Computed values

SnSi$_5$C$_6$ (space group P3m1, no. 156) | SCAN | effective mass of electrons 0.41 m_e
CdGa$_2$S$_4$ (cadmium thiogallate) (space group Fd$\bar{3}$m, no. 227), +2.4% [001] uniaxial strain | r2SCAN meta-GGA | effective mass of electrons 0.46 m_e; vs experiment: unstrained CdGa2S4 (I-4): electron mass = 0.19 m_e (single crystal, in the basal plane, 10 K, analysis of measured exciton spectra)
BaSr2TiMoO8 (space group R3m) | DFT (PBEsol) (remark: doubtful) | effective mass of electrons 3.40 m_e
SrMgF4 (space group P4/mmm) | DFT (PBEsol) | effective mass of electrons 0.51 m_e
w-boron nitride, uniaxial [1$\bar{1}$00] strain of +2.4%, laterally clamped | GFN1-xTB (tight binding) | effective mass of electrons 1.05 m_e
YScGaN$_3$ (space group P3m1, no. 156) | DFT-LDA | effective mass of electrons 0.34 m_e
delafossite AuAlO$_2$ (space group R$\bar{3}$m, no. 166) | DFT (PBE) | effective mass of electrons 0.52 m_e
Mo$_4$Se$_3$S$_5$ (space group Cm, no. 8), (100)-plane biaxial strain: -2.4% | r2SCAN+D3(BJ) (remark: doubtful) | effective mass of electrons 0.52 m_e
γ-magnesium orthogermanate, (110)-plane biaxial strain: -1% | DFT-LDA | effective mass of electrons 0.32 m_e
anatase titanium dioxide (space group I4$_1$/amd, no. 141), biaxially strained by +1% in the (110) plane, cell otherwise fixed | GFN1-xTB (tight binding) (remark: doubtful) | effective mass of electrons 1.09 m_e; vs experiment: unstrained TiO2 (anatase, I41/amd): electron mass = 1 m_e (smallest effective mass, slightly oxygen-deficient)
alpha-beryllium chloride, (001)-plane biaxial strain: +1.2% | rVV10 | effective mass of electrons 0.43 m_e
GaAl$_2$As$_3$ (space group I$\bar{4}$m2, no. 119), -1% [001] uniaxial strain | TASK | effective mass of electrons 0.20 m_e
MoW$_3$Te$_8$ (space group Imm2, no. 44), -1.5% [001] uniaxial strain | rev-vdW-DF2 (remark: doubtful) | effective mass of electrons 0.44 m_e
Ga$_8$PAs$_7$ (space group Cm, no. 8), +3.6% shear, axes [001] and [010] | SCAN | effective mass of electrons 0.03 m_e
SnSiO$_4$ (space group Cmmm, no. 65), (001)-plane biaxial strain: +2% | DFT (PBEsol) | effective mass of electrons 0.26 m_e
La$_2$ScAlO$_6$ (space group P4/mmm, no. 123) | WC | effective mass of electrons 0.55 m_e
CsKGe$_2$Br$_6$ (space group Pm, no. 6), lattice parameters set to CsRbGe$_2$Br$_6$ values | DFT-LDA | effective mass of electrons 0.59 m_e
BiSbSeTe$_2$, 2D sheet, +4% equibiaxial in-plane strain | DFT (PBE) | effective mass of electrons 0.09 m_e
Mg$_2$GeSnO$_6$ (space group Cc, no. 9), (100)-plane biaxial strain: +0.5% | AM05 | effective mass of electrons 0.36 m_e
InGaPAs (space group I2$_1$2$_1$2$_1$, no. 24) | DFT (PBE) (remark: doubtful: the gap is so narrow that the bands may be inverted) | effective mass of electrons 0.02 m_e
InAlO3 (space group R32), +0.75% uniaxial strain along [0001] | DFT (PBEsol) | effective mass of electrons 0.26 m_e
Ga$_4$TeSe$_3$ (space group P3m1, no. 156), uniaxial [0001] strain of +1%, laterally clamped | PBE+D3(BJ) | effective mass of electrons 0.09 m_e
CuNbO$_3$ (space group R$\bar{3}$c, no. 167), -1.2% [1$\bar{1}$00] uniaxial strain | DFT-LDA | effective mass of electrons 0.48 m_e
ZnSiN$_2$ (zinc silicon nitride) (space group P2$_1$/c, no. 14), biaxially strained by -1.5% in the (001) plane, cell otherwise fixed | DFT-LDA | effective mass of electrons 0.40 m_e